DFT results

Calculations on orthorhombic Sc₃RhCo₂Ge₃ [Amm2] with r²SCAN yield a density of states within about 0.2 eV of the Fermi level of 0.406 states/eV per atom.
Calculations on 4H-tin disulfide (-2% strain applied along the [11-20] axis) with r²SCAN+D3(BJ) yield a median energy of the optical transitions of 5.916 eV, an energy relative to the unstrained cell of 3.867 meV/atom and a uniaxial stress, positive in tension of -2.689 GPa.
With HSE06, we obtain for trigonal Co₂Ga₂Sn [P-3m1] a bulk modulus of 148 GPa.
With HSE06+D3, we obtain for orthorhombic chlorine [Cmce] a volume of 32 Å³/atom. Experiment gives it a volume of 29.05 Å³/atom (diffraction).
With HSE06, we obtain for rhombohedral Ac₂SH₄ [R-3m] a calculated band gap of 3.5 eV.
With PBEsol+DMFT, we obtain for tetragonal SrTiNiAs₂ [I-4m2] (constrained to the SrVNiAs₂ lattice) a calculated band gap of 0.0 eV.
With PET-OMat-S (machine-learned potential), we obtain for Ni3Bi2Te2 [C2/m] a volume of 21 Å³/atom.
With RPA@r²SCAN, we obtain for carbon dioxide phase III a formation energy of -1.4 eV/atom.